| Formula | Space group | Case | Theory | Remark | Result | experiment |
|---|---|---|---|---|---|---|
| Ti-V-Fe compound TiVFe2 | P4/mmm, tetragonal | Ti-site Sc (Sc_Ti), 25% Sc doping, +1% biaxial strain in the (001) plane | PBEsol | - | lattice parameter a 2.893 Å; lattice constant c 5.807 Å; average distance from the dopant site to its 8 nearest neighbors 2.588 Å; change in average atomic volume 1.226 % | - |
| Si2N2O | Cmc21 | (010) surface, 11.1 Å film | SCAN | - | calculated min. direct gap 3.606 eV | - |
| alpha-Si3N4 | P31c | O substituting for N (site 1 of 4), 1 in 16 | MACE-MPA-0+D3(BJ) (machine-learned potential) | - | ΔE_sub -1.45 eV | - |
| gamma-lithium aluminium oxide (001) surface | - | 4.7 Å slab | HSE06@PBE | - | electron affinity 2.24 eV | - |
| spinel cadmium selenochromite | - | - | rSCAN | - | maximum spin magnetic moment on a single atom 3.125 μB | - |
| aluminum indium nitride (AlIn3N4) | P-43m, cubic | Al-site Cd (CdAl), 1-in-4 replacement | WC | doubtful: it includes the strain energy of another functional's geometry | ΔE_sub 4.90 eV | - |
| Bi4Sb2STe8 | C2/m | sheet, 2 layers | rVV10 | - | cleavage energy E_cl 0.41 J m⁻² | - |
| chalcopyrite CuInSe2 | I-42d | (110) surface, 12.2 Å film | r2SCAN | - | VBM depth below vacuum 5.12 eV | CuInSe2 (I-42d): ionisation energy 5.65 eV (single crystal, (011) face, photoelectron spectroscopy) |
| cubic perovskite KMnF3 | Pm-3m | Ni substituting for Mn, 1 in 8 | PBEsol | - | calculated largest E_g near the Fermi energy 1.083 eV; calculated gap between the highest occupied and lowest unoccupied levels 0.867 eV | - |
| Au-Ag compound Au2Ag | P-3m1, trigonal | (0001) surface plane, 14.1 Å slab | EAM (force field) | - | surface energy 1.12 J m⁻² | - |
| Pd2TeSe3 | - | freestanding sheet | PBEsol | doubtful | electron affinity 4.09 eV | - |
| CoNiGeSi | Pmn21, orthorhombic | neutral Si antisite on the Ge site (SiGe), 32-atom host supercell | r2SCAN | - | density of states within about 0.4 eV of the Fermi energy 0.332 states/eV per atom | - |